Computed values

orthorhombic Ga1 Li1 S1 Se1 (I2₁2₁2₁) by optB88-vdW -> cell volume per atom 22.0 Å^3/atom
tetragonal Al3 Cu1 La1 (I4mm) by BLYP -> cell volume per atom 20.9 Å^3/atom
BeO (P63/m) by Tersoff (force field) -> cell volume per atom 9.4 Å^3/atom [expt.: BeO (P63mc): volume = 6.90 Å³/atom (diffraction)]
orthorhombic Al2 In1 Mg3 Y6 (Immm) by MS0 -> cell volume per atom 25.3 Å^3/atom
In5GaTe4 (C2/m) by LDA -> cell volume per atom 28.1 Å^3/atom
tetragonal Mn1 Ta2 (I4/mcm) by MACE-MPA-0 (machine-learned potential) -> cell volume per atom 16.0 Å^3/atom
orthorhombic Cu2 Ga1 Ni2 Zr1 (Imm2), +0.5% biaxial strain in the (001) plane by HSE12 -> cell volume per atom 13.4 Å^3/atom
cubic Mn4 Sc1 Ti1 (F4̄3m) by r2SCAN (remark: doubtful) -> cell volume per atom 13.5 Å^3/atom
CoGe2 (C2/m) by r2SCAN -> cell volume per atom 14.3 Å^3/atom
triclinic Al1 Ga1 In2 Se4 (P1) by LDA -> cell volume per atom 25.0 Å^3/atom
rhombohedral Ag1 Au1 Ni1 Sr1 (R3m) by OFR2 -> cell volume per atom 22.1 Å^3/atom
rhombohedral Ba1 O2 Zn1 (R3̄m) by r2SCAN -> cell volume per atom 22.3 Å^3/atom [expt.: Ba1 O2 Zn1 (P3121): volume = 17.00 Å³/atom (diffraction)]
CuAu-ordered GaAlN₂ (P4̄m2), at 16 GPa by PET-OMAD-S (machine-learned potential) -> cell volume per atom 10.2 Å^3/atom
trigonal Al1 As1 In2 Sb2 (P3m1), +2% biaxial strain in the (0001) plane by PET-OMat-S (machine-learned potential) -> cell volume per atom 33.0 Å^3/atom
Pd3In (Pm-3m) by LDA -> cell volume per atom 15.2 Å^3/atom
Mg2Hg5S7 (R3m) by HSE06 -> cell volume per atom 25.0 Å^3/atom
3R-TaS₂, -1% uniaxial strain along [0001] by LDA -> cell volume per atom 18.1 Å^3/atom [expt.: unstrained TaS2 (Fmm2): volume = 35.06 Å³/atom (diffraction)]
hexagonal Pt1 Si1 Ta1 (P6₃mc) by r²SCAN+rVV10 -> cell volume per atom 15.3 Å^3/atom
monoclinic Li1 O8 (Cm), at 3 GPa by r²SCAN+D3(BJ) -> cell volume per atom 9.4 Å^3/atom
orthorhombic O7 Ta1 Ti3 (C222₁) by r2SCAN (remark: doubtful) -> cell volume per atom 10.7 Å^3/atom
rhombohedral F (R3̄m) by LDA -> cell volume per atom 11.9 Å^3/atom
rhombohedral Co3 Ge1 Pd1 Si3 (R3) by PET-OMat-S (machine-learned potential) -> cell volume per atom 12.1 Å^3/atom
γ-TiAl, -1% uniaxial strain along [001] by PET-MAD-S 1.6 (machine-learned potential) -> cell volume per atom 16.0 Å^3/atom
monoclinic Pb4 Se1 Sn1 Te4 (C2/m) by PBEsol -> cell volume per atom 31.9 Å^3/atom
Li4AgCl5 (R3m), -1% uniaxial strain along [1-100] by r2SCAN -> cell volume per atom 21.5 Å^3/atom
orthorhombic As2 La3 Te1 (Immm) by HSE06 -> cell volume per atom 30.8 Å^3/atom
InGaAl4N2As4 (Cm) by PET-OMat-S (machine-learned potential) -> cell volume per atom 20.0 Å^3/atom
K2ScSbTe2S2 (P2/m) by SevenNet-0+D3(BJ) (machine-learned potential) -> cell volume per atom 29.0 Å^3/atom
orthorhombic Al2 Ga1 N1 P2 (Imm2), at 1.5 GPa by vdW-DF2 -> cell volume per atom 17.7 Å^3/atom
VGaCo2 (P4/mmm) by r2SCAN -> cell volume per atom 11.8 Å^3/atom [expt.: VGaCo2 (Fm-3m): volume = 12.08 Å³/atom (diffraction)]
tetragonal Cd1 In2 S4 (I4̄) by PET-OMAD-S (machine-learned potential) -> cell volume per atom 25.3 Å^3/atom [expt.: Cd1 In2 S4 (Fd-3m): volume = 22.48 Å³/atom (diffraction)]
monoclinic Hg1 Pb2 Se6 Sn3 (C2/m), -3% uniaxial strain along [010] by r2SCAN -> cell volume per atom 27.8 Å^3/atom